Simulation summary

Formula; Space group; measured; Method; Result
CuBe; Pm-3m; -; r2SCAN; net magnetization 0.00 Bohr magnetons per atom
NaRuTeO6; R3; -; r2SCAN; "density ρ 5.52 g/cc; atomisation energy per atom 4.08 eV per atom"
RbPd2Tl; R-3m; -; r2SCAN; volume 29.3 Å^3/atom
CaTmNiGe3; Cmmm; -; r2SCAN; volume 19.8 Å^3/atom
Cd2MnOsO6; P21/m; -; r2SCAN; "largest altermagnetic band splitting 0.16 eV; average AM spin splitting 0.026 eV; energy gain of the most stable altermagnetic configuration over the lowest non-altermagnetic one 2.1 meV per magnetic atom"
LuUO4; R-3m; -; r²SCAN+U; "density ρ 10.54 g/cc; energy above the convex hull of competing phases 8 meV/atom"
HgCdO2; C2/m; volume 15.04 Å³/atom (diffraction); r2SCAN; volume 16.1 Å^3/atom
Cr2MoO6; P42/mnm; -; r2SCAN; net magnetization 0.00 Bohr magnetons per atom